First-principles data

Q: What does DFT (PBEsol) give for the point defect Au_La[0] in Zn6Au3La2 (No. 157) (33-atom supercell)?
A: The D(E) averaged from about 0.4 eV below to about 0.4 eV above E_F is 0.495 states/eV per atom.

Task: estimate the optB88-vdW result for CdPb2Te3 (No. 164) (remark: doubtful: it includes the strain energy of another functional's geometry).
Answer: ΔE_f -0.38 eV/atom

Q: What does DFT (PBEsol) give for Ca3Ba3As2P4 (No. 189)?
A: The theoretical occupied-unoccupied gap is 0.109 eV.

Task: estimate the DFT (r2SCAN) result for the point defect Bi_Nb in L10 IrNb (1 out of 16).
Answer: substitution energy E_sub 2.32 eV

Q: What does DFT (PBEsol) give for a (0001) film of Pt3Ag2 (about 12 Å thick)?
A: The unit-cell edge length a is 2.751 Å, the ⟨d_NN⟩ is 2.751 Å and the z_max − z_min of the atomic positions is 9.425 Å.

Task: estimate the SevenNet-0 (machine-learned potential) result for PbInTlCaBr6 (No. 146).
Answer: bulk modulus K 19 GPa

Task: estimate the SG4 result for Rb4TeSSe4 (Cm).
Answer: polycrystalline transverse sound velocity 1.452 km/s and Debye temperature (elastic) 148.9 K

Q: What does DFT-LDA give for the point defect Ag_Mg in Bi2CdMgLi2 (No. 115) (1 out of 4)?
A: The theoretical occupied-unoccupied gap is 0.000 eV.

Task: estimate the DFT (r2SCAN) result for Rb2TiF5 (Immm).
Answer: highest spin moment of any atom 0.781 Bohr magnetons

Task: estimate the DFT (r2SCAN) result for the point defect Ni_Pt (next to 2 Ag and 10 Pt) in Ag3Pt13 (No. 187) (1 out of 26) (remark: doubtful).
Answer: total spin moment per cell 1.766 Bohr magnetons

Task: estimate the DFT (PBEsol) result for Zr2MgAs2(101) surface (No. 127) (thickness t = 12.8 Å).
Answer: electron work function 3.77 eV

Q: What does SevenNet-l3i5 (machine-learned potential) give for Al4PbBaO8 (No. 6)?
A: The volume is 15.1 Å³/atom.

Q: What does DFT (r2SCAN) give for the point defect Sn_Al in MoSi2-type AlAu2 (1 out of 16)?
A: The D(E) averaged from about 0.4 eV below to about 0.4 eV above E_F is 0.226 states/eV per atom.

Task: estimate the GW (G₀W₀@HSE06) result for ZrMgLi2Se3S (No. 6).
Answer: theoretical electronic band gap 1.63 eV

Q: What does hybrid DFT (HSE06) give for Y4As2PSb (No. 65)?
A: The D(E) averaged from about 0.4 eV below to about 0.4 eV above E_F is 0.078 states/eV per atom.

Q: What does DFT (r2SCAN) give for Y6AsBi2Sb3 (C2)?
A: The D(E) averaged from about 0.4 eV below to about 0.4 eV above E_F is 0.125 states/eV per atom and the formation energy referenced to the C2/m phases of Y6AsSb5 and Y6AsBi5 is 1.444 meV per atom.

Q: What does DFT-LDA give for the (11-20) surface of CsTlTe (P3m1) (14.9 Å film)?
A: The E_vac − E_VBM is 3.28 eV.

Task: estimate the DFT (r2SCAN) result for ScCaSe2(11-20) surface (No. 166) (thickness t = 7.9 Å).
Answer: γ_surf 0.92 J m-2

Task: estimate the PET-OMAD-S (machine-learned potential) result for Mg2Si (Fm-3m).
Answer: volume 21.1 Å³/atom
In the lab, Mg2Si (Fm-3m) shows a volume of 21.34 Å³/atom (diffraction).

Q: What does MS1 give for VAgBaTe3(001) surface (No. 11) (thickness t = 9.5 Å)?
A: The EA is 4.77 eV.

Task: estimate the DFT (PBEsol) result for Hg6PbCdSe8 (No. 6).
Answer: volume 30.0 Å³/atom

Q: What does vdW-DF3-opt1 give for the point defect Al_Zn in Zn2Pd8P (No. 123) (1 out of 8) (remark: doubtful: it includes the strain energy of another functional's geometry)?
A: The substitution energy E_sub is -1.35 eV.

Q: What does hybrid DFT (HSE06) give for Ag2KPSe4(100) surface (No. 121) (thickness t = 3.4 Å)?
A: The EA is 3.03 eV.

Task: estimate the hybrid DFT (HSE06) result for InGa2P2Sb (Imm2).
Answer: volume 24.7 Å³/atom